Simulation summary

vdW-DF2 predicts that Hf3WO8 (space group Immm) has a density of states within about 0.4 eV of the Fermi energy of 0.514 states/eV per atom.
r²SCAN gives BaAs2 (space group P21/m) a volume per atom of 29 Å3/atom. As measured, BaAs2 (Pc) has a volume of 28.99 Å³/atom (diffraction).
HSE06 predicts that SrCa3Ge2O8 (space group Pm) has a ρ of 4.675 g/cm3, a mean nearest-neighbor separation of 2.035 Å, an a-axis lattice constant of 5.755 Å, a lattice parameter b of 3.143 Å, a unit cell dimension c of 9.448 Å and an angle between the a and c axes of the conventional cell of 90.38 °.
optB88-vdW gives TiNbSi (space group P4/nmm) a theoretical Eg of 0.0 eV.
PBEsol gives Ge6SiC (space group R3m) (uniaxially strained by +0.5% along [0001]) a volume per atom of 20 Å3/atom.
PBEsol gives TiAlSb (space group P4/nmm) a ρλ figure of merit for basal-plane transport of 9.546 10⁻¹⁶ Ω m², a ρλ along the c-axis of 16.43 10⁻¹⁶ Ω m², an isotropic Poisson ratio (VRH) of 0.293, a longitudinal acoustic velocity (polycrystalline average) of 5.272 km s⁻¹, a polycrystalline transverse sound velocity of 2.851 km s⁻¹ and an elastic-constant Debye temperature TD of 355.3 K.
PBEsol gives BaPtAs2 (space group Cmcm) a density of states within about 0.2 eV of the Fermi energy of 0.340 states/eV per atom.
r²SCAN gives MgFePt2 (space group P4/mmm) an a-axis lattice constant of 2.853 Å, a unit cell dimension c of 7.231 Å, a ρ of 13.27 g/cm3, a mean nearest-neighbor separation of 2.682 Å and a mean Fe–neighbor distance (12 nearest neighbors) of 2.721 Å.
r²SCAN predicts that AlVO4 (space group F-43m) has a volume per atom of 21 Å3/atom.
LDA gives Sn2CuIn (space group P4/mmm) (on the lattice of Ag2CuIn) (remark: doubtful) a mean magnitude of the group velocity on the Fermi surface of 11.26 10⁵ m/s.
MACE-MPA-0 (machine-learned potential) predicts that InBiO2 (space group R-3m) has a volume per atom of 17 Å3/atom.
r²SCAN gives CrCuTe4 (space group P2/m) (biaxially strained by +3% in the (100) plane) a theoretical Eg of 0.0 eV.
r²SCAN predicts that Rb2K3NaF6 (space group C2) (remark: doubtful: the cell and its end members may not have kept one structure) has a ΔE_mix vs. Immm RbNa2F3 and Immm RbK2F3 of 14.49 meV/atom.
HSE06 predicts that Cd3Pt4Li (space group I4/mmm) (remark: without LO-TO splitting) has a top zone-centre optical mode of 351 cm-1.
EAM (force field) gives WAg2Cu (space group P4/mmm) a lowest zone-center optical phonon frequency (negative if imaginary) of 84.49 cm-1.
HSE06+D3(BJ) gives Se4I4BrCl3 (space group P1) (remark: doubtful) an electron effective mass m* of 0.87 m0.
r²SCAN predicts that RbLiO2 (space group P6_3/mmc) has a volume per atom of 14 Å3/atom.
HSE06 predicts that CuAlSnS4 (space group I-4) has a volume per atom of 22 Å3/atom.
r²SCAN predicts that Sc6BCSn2 (space group Fm-3m) has a volume per atom of 19 Å3/atom.
HISS predicts that Hf6N2O (space group P-31m) has a density of states within about 0.2 eV of the Fermi energy of 0.485 states/eV per atom, a Voigt–Reuss–Hill shear modulus of 122.7 GPa, a modulus of elasticity (Hill average) of 304.8 GPa, a C11 of 361.4 GPa, a C12 of 119.4 GPa and a C13 of 106.8 GPa.
r²SCAN predicts that MnRh2Al3 (space group P4/mmm) (biaxially strained by +1.5% in the (001) plane) has a net magnetic moment μ of 0.5 μ_B/atom.
HSE06+BSE gives stannane (SnH4) (space group C2/c) (at a pressure of 3 GPa) a real part of the complex refractive index at 589 nm with excitonic effects of 2.159.
r2SCAN+D3(BJ) gives indium antimonate (InSbO4) (space group P2_1/c) a formation energy per atom of -1.8 eV atom⁻¹.
MACE-MPA-0 (machine-learned potential) gives NbIrZn (space group Cmcm) (remark: without LO-TO splitting) a top zone-centre optical mode of 252 cm-1.
HSE12s gives VNbN2 (space group Pmm2) a theoretical Eg of 0.0 eV.
WC gives Ba2SrSc (space group F-43m) a density of states within about 0.2 eV of the Fermi energy of 1.577 states/eV per atom and a mean magnitude of the group velocity on the Fermi surface of 1.740 10⁵ m/s.
GFN1-xTB (tight binding) gives silver cadmium iodide (Ag2CdI4) (space group I-42m) (biaxially strained by -2.4% in the (100) plane) a strain energy per atom of 2.202 meV/atom and an average in-plane normal stress (+ tensile, − compressive) of -0.406 GPa.
PBEsol gives NaGaS2 (space group P-3m1) a K0 of 60 GPa.
r²SCAN gives CuIn2PSe2 (space group I-4m2) (remark: doubtful: the gap is so narrow that the bands may be crossed or inverted) a theoretical Eg of 0.1 eV.
PET-MAD-S 1.6 (machine-learned potential) gives In4BAs4Sb (space group R3m) a lowest zone-center optical phonon frequency (negative if imaginary) of 31.80 cm-1.
SevenNet-l3i5 (machine-learned potential) predicts that TiNi5 (space group Cmmm) has a K0 of 184 GPa.
LDA predicts that Ti3W2V (space group P4/mmm) (remark: not the ground state; doubtful) has a density of states within about 0.2 eV of the Fermi energy of 1.771 states/eV per atom.